Calculated properties

Pb1 Y2 Zn2 (space group P4/mbm); LDA (remark: doubtful); electronic DOS in a window of about ±0.2 eV centered on the Fermi energy: 0.519 states/eV per atom
Cr8 Nb1 (space group I4/mmm); LDA; electronic DOS in a window of about ±0.2 eV centered on the Fermi energy: 0.678 states/eV per atom
Nb3MoAl2C2 (space group P3m1); r²SCAN; electronic DOS in a window of about ±0.2 eV centered on the Fermi energy: 0.365 states/eV per atom; modulus of rigidity (Hill average): 121.5 GPa; modulus of elasticity (Hill average): 299.9 GPa; c11: 330.7 GPa; c12: 93.68 GPa; c13: 134.5 GPa
C2 Sb1 Sn1 Zr4 (space group P6̄m2); r²SCAN; electronic DOS in a window of about ±0.2 eV centered on the Fermi energy: 0.470 states/eV per atom
CoRhAu (space group P4/nmm); LDA; electronic DOS in a window of about ±0.2 eV centered on the Fermi energy: 1.355 states/eV per atom; near-E_F spin polarization: -18.47 %; maximum spin magnetic moment on a single atom: 1.590 μ_B; E_MAE (easy axis > 0): 0.022 meV/atom; magnetocrystalline anisotropy constant K (K > 0 for an easy axis): 0.253 MJ/m³; M_orb for the most magnetic atomic species: 0.067 μ_B
Sn (space group R3̄m); WC; electronic DOS in a window of about ±0.2 eV centered on the Fermi energy: 0.546 states/eV per atom; average Fermi velocity: 12.32 10⁵ m/s
Ni5CuIn2 (space group R-3m); r²SCAN; electronic DOS in a window of about ±0.2 eV centered on the Fermi energy: 0.659 states/eV per atom
NbTa2Fe3 (space group P4/mmm); TPSS; electronic DOS in a window of about ±0.2 eV centered on the Fermi energy: 0.795 states/eV per atom; near-E_F spin polarization: 64.33 %; maximum spin magnetic moment on a single atom: 1.269 μ_B
N1 Ta1 (space group P6₃/mmc), 1.5 GPa; optB86b-vdW; electronic DOS in a window of about ±0.2 eV centered on the Fermi energy: 0.260 states/eV per atom; average Fermi velocity: 4.794 10⁵ m/s
Pt1 Ta1 (space group Pm3̄m); GAM; electronic DOS in a window of about ±0.2 eV centered on the Fermi energy: 1.392 states/eV per atom; average Fermi velocity: 3.884 10⁵ m/s
inverse Heusler Mn₂CuSi; PBEsol (remark: doubtful); electronic DOS in a window of about ±0.2 eV centered on the Fermi energy: 0.651 states/eV per atom; average Fermi velocity: 1.980 10⁵ m/s; near-E_F spin polarization: 88.23 %; maximum spin magnetic moment on a single atom: 2.284 μ_B
W3Nb (space group Cmcm), on the lattice of Ta3Nb; MS-B86bl (remark: doubtful); electronic DOS in a window of about ±0.2 eV centered on the Fermi energy: 0.369 states/eV per atom
Ir1 Ti1 (space group P4/mmm); LDA; electronic DOS in a window of about ±0.2 eV centered on the Fermi energy: 1.019 states/eV per atom; average Fermi velocity: 4.195 10⁵ m/s
Cu1 V7 (space group Im3̄m); HSE06; electronic DOS in a window of about ±0.2 eV centered on the Fermi energy: 0.942 states/eV per atom
P2 Sc1 Ti3 (space group I4mm); LDA; electronic DOS in a window of about ±0.2 eV centered on the Fermi energy: 0.812 states/eV per atom
C2 Cr3 (space group Cmcm), ε_[010] = -1.2%, uniaxial; PBEsol; electronic DOS in a window of about ±0.2 eV centered on the Fermi energy: 0.734 states/eV per atom; E_strain: 1.691 meV/atom; uniaxial tensile stress (negative in compression): -4.946 GPa
Si6 V1 W2 (space group Immm), 12 GPa; rev-vdW-DF2; electronic DOS in a window of about ±0.2 eV centered on the Fermi energy: 0.287 states/eV per atom
LiYbAg2Sb2 (space group P-3m1), +3% biaxial strain in the (0001) plane, other dimensions held; HSE06; electronic DOS in a window of about ±0.2 eV centered on the Fermi energy: 0.338 states/eV per atom
B1 Fe2 (space group I4/mcm), 3 GPa; MVS; electronic DOS in a window of about ±0.2 eV centered on the Fermi energy: 0.467 states/eV per atom; near-E_F spin polarization: -56.41 %; maximum spin magnetic moment on a single atom: 2.422 μ_B; vs expt.: B1 Fe2 (tetragonal CuAl2-type, I4/mcm) at ambient pressure: ordered moment 1.9 μB (for Fe)
trigonal BaSi2 (space group P-3m1), +1.6% uniaxial strain along [11-20], other dimensions held; vdW-DF-C09; electronic DOS in a window of about ±0.2 eV centered on the Fermi energy: 0.339 states/eV per atom; average Fermi velocity: 5.759 10⁵ m/s; E_strain: 2.299 meV/atom; uniaxial tensile stress (negative in compression): 1.661 GPa
Ag1 Al5 Cu1 Pt1 (space group P4mm); WC; electronic DOS in a window of about ±0.2 eV centered on the Fermi energy: 0.293 states/eV per atom
Fe2 In1 Zr1 (space group P4/mmm); PBEsol; electronic DOS in a window of about ±0.2 eV centered on the Fermi energy: 1.062 states/eV per atom; average Fermi velocity: 1.735 10⁵ m/s; near-E_F spin polarization: -77.40 %; maximum spin magnetic moment on a single atom: 0.657 μ_B; E_MAE (easy axis > 0): -0.031 meV/atom; magnetocrystalline anisotropy constant K (K > 0 for an easy axis): -0.337 MJ/m³
C4 Si1 Ta1 Ti2 (space group P3m1), (101̄0)-plane biaxial strain: -3%; LDA; electronic DOS in a window of about ±0.2 eV centered on the Fermi energy: 0.279 states/eV per atom
Ir2 Si2 Sr1 (space group I4/mmm), ε_[100] = -3%, uniaxial; vdW-DF-C09; electronic DOS in a window of about ±0.2 eV centered on the Fermi energy: 0.294 states/eV per atom; E_strain: 11.26 meV/atom; uniaxial tensile stress (negative in compression): -6.630 GPa